Simulation summary

With r²SCAN with spin-orbit coupling, we obtain for Pb3CaSe3S (Pm-3m) a signed inversion gap at the r2SCAN level (positive if normal, negative if inverted) of -0.01 eV.
Calculations on K2GeH2 (P-1) with r²SCAN yield an optical transmission window width above the lowest-energy plasmon of 1.78 eV, a width of the hyperbolic energy window of 0.00 eV, a CIELAB chroma C*ab of 5, a CIE L* of 46, a CIELAB a* of -3 and a color coordinate b* of 4.
With r²SCAN, we obtain for VTa3Sr4O12 (P4/mnc) a net magnetization of 0.1 μ_B/atom.
With r²SCAN, we obtain for the (01-13) facet of YK2O2 (P-3m1) an electron work function of 2.4 eV.
With r²SCAN, we obtain for Pt2TiO6 (Pnnm) a bulk modulus B0 of 234 GPa.
With r²SCAN, we obtain for Mg7NaK6H8F13 (Pmm2) a minimum splitting between the top two valence bands near the VBM of 1.67 eV and an absolute VBM offset between spin channels of 0.00 eV.
With r²SCAN, we obtain for Al20Ga4Fe7 (Pm-3) a modulus of rigidity of 75 GPa and an E-modulus of 189 GPa.
Calculations on Ba2FeSbS5 (Pnma) with r²SCAN+rVV10, with PBEsol+U's ε∞ yield an ε(0) of 14.
Calculations on Zr3HfCsAs2Te4 (Pm) with r²SCAN yield a spin polarization of the current (negative for minority spin) of 0.00 %, a min. plasma freq. over all directions of 0.33 eV, a largest plasma energy ħω_p along any direction of 3.68 eV, a ρλ product of 32.8 10⁻¹⁶ Ω m², a ρλ figure of merit along the optimum axis of 20.4 10⁻¹⁶ Ω m² and an rms Fermi velocity of 5.05 10⁵ m/s.
With r²SCAN, we obtain for Ti3TaO8 (P-4m2) a density of 5.27 g/cm³, an E_hull (compound itself excluded from the hull) of 10 meV/atom, an E_coh per atom of 6.96 eV per atom and an electronic density of states at the Fermi level N(EF) of 0.22 per eV per atom.
With r²SCAN+rVV10, we obtain for KNaLi2Mg2Si2S8 (P-4) a bulk modulus B0 of 38 GPa.
With Boltzmann equation in PET-MAD, on a structure that the potential relaxed and DFT didn't, with Al's mass set to 69.7, we obtain for AlKSi7P2 (P21/m) (temperature: 300, mass of: Al, mass: 69.7) an orientationally averaged κph at T = 300 K from the BTE with a machine-learned force field and an artificial mass for one element of 11.11 W/m·K, a κL along the highest-κL direction with one element's mass modified (BTE, MLIP, 300 K) of 16.74 W/m·K, a lattice thermal conductivity along the least conductive direction at 300 K (BTE, machine-learned potential, atomic mass of one element changed) of 4.35 W/m·K, a ratio of κph along the most conductive direction to that along the least conductive at 300 K with one element assigned a different mass (Boltzmann transport, ML force field) of 3.85, an average κL at 300 K without isotope scattering (MLIP, BTE, one element's mass altered) of 11.43 W/m·K and a mean frequency-normalised phonon broadening at 300 K from Boltzmann transport using an ML force field with one element's atomic mass artificially changed of 0.56 %.
With r²SCAN, we obtain for spinel zinc rhodate an orientationally averaged coefficient of linear thermal expansion αL at 300 K from fully quasiharmonic r²SCAN calculations of 5.3 10⁻⁶/K and a fraction of the positive contribution to thermal expansion canceled by modes with negative Grüneisen parameters at 300 K (r2SCAN) of 3 %.
Calculations on the (11-20) facet of In6Cu3TlSiTe13 (R3) with r²SCAN+rVV10 (remark: may be polar) yield a surface energy σ of 0.4 J/m².
Calculations on lutetium disilicate (P21/c) with r²SCAN yield a mean atomic volume of 12 A^3/atom. Experiment gives Lu2Si2O7 (C2/m) a volume of 12.51 Å³/atom (293 K, diffraction).
With r²SCAN, for one domain at 0 K, we obtain for MgNa2Te2 (Cmc21) a magnitude of the longitudinal piezoelectric coefficient d33 along c of 15.9 pC/N.
With HSE, we obtain for ScAsS4 (P-1) a theoretical direct gap Eg^dir of 2.56 eV, a density of 2.59 g/cm³ and an E_hull (compound itself excluded from the hull) of 92 meV/atom.
Calculations on sodium trioxovanadate(V) (Cc) with a fit to the RPA's screening (on r²SCAN's bands) yield a range-separation parameter of the model dielectric function of 1.36 Å⁻¹.
Calculations on the (110) surface of TmH2 (Fm-3m) with GGA-PBEsol yield a surface energy σ of 1.3 J/m².
Calculations on La2OTe4 (Amm2) with vdW-DF3-opt2 yield a density of 6.69 g/cm³, an E_hull (compound itself excluded from the hull) of 67 meV/atom and an electronic density of states at the Fermi level N(EF) of 0.17 per eV per atom.
Calculations on the (1 0 -1) facet of FeMn5As4 (C2/m) with r²SCAN yield an electron work function of 4.6 eV.
Calculations on silicon monofluoride (P-3m1) with HSE yield a theoretical direct gap Eg^dir of 1.30 eV.
With phonons alone in r²SCAN, at 300 K, we obtain for CdHgPt2 (I4/mmm) an electronic mean free path ℓ at T = 300 K calculated with r²SCAN of 26.1 nm.
Calculations on the (0 1 0) facet of Be7SiN6 (Pmm2) with r²SCAN yield an ionization potential (IP) of 5.7 eV.